* rhombohedral La2NI2 (R-3m): r²SCAN+rVV10 formation energy from the elements -1.62 eV/atom
* orthorhombic Dy4PbTe3 (Cmmm): r²SCAN+rVV10 atomic volume 29.2 Å³ per atom
* trigonal Al2Mg2Se3S2 (P-3m1): a fit to the RPA's screening (on r²SCAN's bands) screening wave vector 1.21 Å⁻¹
* orthorhombic Al2SiO5 (Cmcm): r2SCAN meta-GGA formation energy from the elements -3.10 eV/atom [experiment: Al2SiO5 (Pnma): formation enthalpy -2590 kJ/mol (298.15 K, solution calorimetry and heat capacities)]
* tetragonal BeZnGe2N4 (I-4): r²SCAN+rVV10 formation energy from the elements -0.57 eV/atom
* orthorhombic Si2Te (Cmcm): r²SCAN+D4 interlayer sliding barrier 4.89 meV/Å^2, interlayer sliding barrier (at the harder gap if there are two) 4.89 meV/Å^2
* orthorhombic perovskite ZrCaO3: r²SCAN+rVV10 atomic volume 12.8 Å³ per atom [experiment: volume 12.87 Å³/atom (diffraction)]
* ZnIn2SnP4 (I-4), (110) surface: r²SCAN+rVV10 (remark: may be polar) surface energy 0.95 J/m^2
* ScZrMnCo3 (R3m): r2SCAN meta-GGA atomic volume 14.2 Å³ per atom
* orthorhombic NbTi2Si(010) surface (Cmcm): r2SCAN meta-GGA workfunction 3.90 eV
* orthorhombic Ga6Fe6Sm (Immm): r2SCAN meta-GGA formation energy from the elements -0.26 eV/atom
* tetragonal GaZn2AgS4 (I-42m): HSE06+D3 magnetization M 0.00 μ_B/atom
* monoclinic MoGeAs(20-1) surface (C2/m): r2SCAN meta-GGA workfunction 4.74 eV
* rock-salt InP (Fm-3m): r2SCAN meta-GGA elastic shear modulus 43 GPa, elastic modulus 109 GPa [experiment: InP (F-43m): shear modulus 34 GPa, Young's modulus 89 GPa]
* orthorhombic InZnCsSe3 (Cmcm): r²SCAN+rVV10 elastic shear modulus 18 GPa, elastic modulus 44 GPa
* hexagonal Mo3RbTe3(21-30) surface (P63/m): RPBE (remark: perhaps lowered by a distortion) surface energy 0.11 J/m^2